Calculated properties

With GGA-PBEsol, we obtain for CdZnHg2Te4 (P-42m) (+3% uniaxial strain along [001]) an a-axis lattice constant of 6.329 Å, a lattice constant c of 6.593 Å, a mass per unit volume of 6.849 g cm⁻³, a mean NN distance of 2.720 Å, a min. Cd–1NN distance of 2.812 Å and a maximum first-shell Cd–neighbour separation r_max of 2.812 Å. With SCAN, we obtain for chalcopyrite cadmium germanium arsenide (I-42d) (+1.5% biaxial strain in the (001) plane) an average volume per atom of 25.5 Å^3/atom. Calculations on PtSi4 (P4/nbm) (-3% uniaxial strain along [100]) with GGA-PBE yield a lattice constant c of 4.678 Å, a mass per unit volume of 6.737 g cm⁻³, a mean NN distance of 2.498 Å, a min. Si–1NN distance of 2.498 Å, a maximum first-shell Si–neighbour separation r_max of 3.206 Å and a mean transverse strain ε_trans of 1.173 %. Calculations on GeSiO4 (Cmmm) (-1% biaxial strain in the (001) plane) with GGA-PBEsol (remark: without LO-TO splitting) yield an ω_max(Γ) of 900 1/cm. With optB88-vdW, we obtain for Mo2Se3Te (P-6m2) (P3m1 order with 15% unlike pairs) (remark: doubtful: the gap is so narrow that the bands may be crossed or inverted) a calculated band gap Eg of 0.14 eV. Experimentally, Mo2Se3Te (alloy, P63/mmc) has an optical gap of 1.42 eV (1 layer, photoluminescence peak). Calculations on MnNi6Al (P4/mmm) with r²SCAN yield a net magnetization of 0.81 μ_B/atom. As measured, Mn0.5Al0.5Ni3 (alloy, Pm-3m) has a saturation moment per atom of 0.465 μB (Spontaneous magnetisation extrapolated to 0 K). Calculations on PdCrO2 (C2/m) (-3% uniaxial strain along [010]) with PET-OMat-S (machine-learned potential) (remark: doubtful: it relaxed to a cell whose proportions differ from the given one's by over 8%) yield an average volume per atom of 11.7 Å^3/atom. With LDA, we obtain for PdNiGe2 (P21/m) an average volume per atom of 14.2 Å^3/atom. With GGA-PBE, we obtain for Mg2Zn4SSe5 (P3m1) (+1.6% biaxial strain in the (0001) plane, other dimensions held) a calculated band gap Eg of 1.41 eV. Calculations on Ti2PtNiSi4 (Pm) with SCAN (remark: doubtful: it includes the strain energy of another functional's geometry) yield an E_form of -0.57 eV atom⁻¹. Calculations on SnSSe (P2/m) with LDA yield a calculated band gap Eg of 0.56 eV. Measurements on SnSSe (alloy, P-3m1) find a band gap of 1.59 eV (nanostructure, diffuse reflectance). Calculations on MgZnO2 (P4/mmm) with GGA-PBE yield a relative energy vs. C2/m ordering of 0.276 meV atom⁻¹. Calculations on SrGa2 (P6/mmm) (+1.6% uniaxial strain along [1-100]) with LDA yield a min. optical phonon freq. at Γ (imag. as negative) of 74.83 1/cm. Calculations on Ru4GeSi3 (R3) (+1.5% biaxial strain in the (0001) plane) with r²SCAN yield an E_strain of 7.852 meV atom⁻¹ and a ⟨σ∥⟩ (tension positive) of 6.262 GPa. Calculations on alpha-yttrium trialuminide (-3.6% biaxial strain in the (0001) plane) with GGA-PBEsol yield a min. optical phonon freq. at Γ (imag. as negative) of 139.2 1/cm. With GGA-PBEsol, we obtain for LiNCO (R3m) a mass per unit volume of 1.901 g cm⁻³, a mean NN distance of 1.438 Å, an a-axis lattice constant of 3.223 Å, a lattice constant c of 14.26 Å and an average nearest-neighbor distance at the 6-coordinate Li site of 2.199 Å.